Computed values

compound, symmetry, case, functional, remark, result, observed
IrCuCd4Al2, #160, -, SevenNet-l3i5 (machine-learned potential), -, cell volume per atom 20 Å^3/atom, -
SiO2, #33, +0.8% [001] uniaxial strain, optB88-vdW, -, energy relative to the unstrained structure 0.189 meV/atom; applied uniaxial stress (σ > 0 for tension) 0.585 GPa, -
C15 MgZn2, #227, initial space group R32, DFT-PBE, -, cell volume per atom 17 Å^3/atom, MgZn2 (P63/mmc): volume 16.23 Å³/atom (diffraction)
AuAg9In2, Cmmm, at 6 GPa, DFT (r2SCAN), -, cell volume per atom 17 Å^3/atom, -
δ′-NbN, P63/mmc, -1% biaxial strain in the (10-10) plane, SCAN, -, cell volume per atom 10 Å^3/atom, unstrained NbN (P63/mmc): volume 10.55 Å³/atom (diffraction)
CoRh2, Fm-3m, -, DFT-PBEsol, -, density 10.04 g/cm3; mean nearest-neighbour distance 2.423 angstrom; a-axis length 5.595 angstrom; mean bond length between the Rh site and its 4 nearest neighbours 2.423 angstrom, -
ordered SnS0.75Se1.25, #156, -, PBE+D3(BJ), -, density 5.796 g/cm3; mean nearest-neighbour distance 2.738 angstrom; a-axis length 3.749 angstrom; unit-cell edge length c 22.73 angstrom; mean bond length between the Sn site and its 6 nearest neighbours 2.752 angstrom, -
AlV2O4, #227, relaxed from Imma, DFT (r2SCAN), not the ground state; doubtful: the cell's symmetry or starting geometry may have kept it from a lower structure, largest single-site spin moment (m_max) 2.247 μ_B; relative energy vs. the Fd-3m polymorph -0.01 meV/atom, -